Simulation summary

At the DFT (PBEsol) level, Hf2SnO6 (hafnium tin oxide) in P-3m1 (at 10 GPa) shows a cell volume per atom of 10.3 A^3/atom.

At the SevenNet-0 (machine-learned potential) level, Zn4Sn2SiGeO12 in R3 (at 10 GPa) shows a cell volume per atom of 10.0 A^3/atom.

At the DFT (r2SCAN) level, ZrN in P63/mmc shows a cell volume per atom of 12.1 A^3/atom. In the lab, ZrN (Fm-3m) shows a volume of 11.99 Å³/atom (diffraction).

According to DFT (PBEsol), TaVS5 (tantalum vanadium sulfide) in Cmcm (at 6 GPa) has a cell volume per atom of 22.0 A^3/atom.

At the DFT (r2SCAN) level, Ag2MgHgAs2S6 in P1 shows a cell volume per atom of 22.2 A^3/atom.

At the DFT (r2SCAN) level, SnGeSeTe in R3m ([0001] axis strained uniaxially by +3%) shows a cell volume per atom of 28.8 A^3/atom.

According to r2SCAN+rVV10, Zr2S3Se in P3m1 has a cell volume per atom of 23.5 A^3/atom.

At the SevenNet-0 (machine-learned potential) level, Ca2F3Cl in R3m shows a cell volume per atom of 17.3 A^3/atom.

According to DFT (PBE), Pb2TiSnO6 (lead titanium tin oxide) in P4/mmm (at 9 GPa) has a cell volume per atom of 12.6 A^3/atom.

According to DFT (PBEsol), HfSn2 intermetallic in P6222 has a cell volume per atom of 21.8 A^3/atom.

According to PET-OMAD-S+D3(BJ) (machine-learned potential), ZrCl4 (zirconium chloride) in P2/c has a cell volume per atom of 25.6 A^3/atom. In experiments on ZrCl4 (P2/c), the volume is 27.82 Å³/atom (diffraction).

According to optB88-vdW, ZnSiN2 in P-6m2 has a cell volume per atom of 11.9 A^3/atom.

According to DFT (PBEsol), Al4Hf3C6 in R-3m (-2.25% biaxial strain in the (0001) plane) has a cell volume per atom of 11.4 A^3/atom.

At the DFT (PBEsol) level, Al2PAs in Cm shows a cell volume per atom of 21.6 A^3/atom.

According to DFT (PBEsol), chalcopyrite CdSnSb2 (biaxial ε_∥ = +1.5%, (001) plane) has a cell volume per atom of 34.3 A^3/atom.

According to PBE+D3(BJ), Ga4Te2SeS in Cm has a cell volume per atom of 26.4 A^3/atom.